Calculated properties

compound	symmetry	system	functional	remark	result	lab value
GeS2O8	C2/m, No. 12	Cl dopant on an O site (ClO) (site 3 of 3), 1 out of 24	r2SCAN+D3(BJ)	-	calculated widest gap in the density of states around E_F 1.992 eV; calculated energy of the lowest unoccupied state relative to the highest occupied state 1.088 eV	-
CaTi2O4-type MgAl2O4	-	Cd dopant on an Al site (CdAl), 1 out of 20	TPSSh	-	calculated widest gap in the density of states around E_F 4.915 eV; calculated energy of the lowest unoccupied state relative to the highest occupied state 0.999 eV; cell spin magnetic moment 1 μ_B; maximum spin magnetic moment on a single atom 0.317 μ_B	-
chalcopyrite AgInS2	-	Ir dopant on an In site (IrIn), 1 out of 8	HSE	doubtful: a hybrid seldom loses a moment, so this one has probably kept a false state from its start	calculated widest gap in the density of states around E_F 0.716 eV; calculated energy of the lowest unoccupied state relative to the highest occupied state 0.000 eV; cell spin magnetic moment 0.000 μ_B; maximum spin magnetic moment on a single atom 0.000 μ_B	undoped AgInS2 (I-42d): band gap 1.87 eV (300 K)
CaCu3Sn4O12	Im-3, No. 204	-	HISS	-	calculated widest gap in the density of states around E_F 4.533 eV; calculated energy of the lowest unoccupied state relative to the highest occupied state 4.533 eV; maximum spin magnetic moment on a single atom 0.777 μ_B	-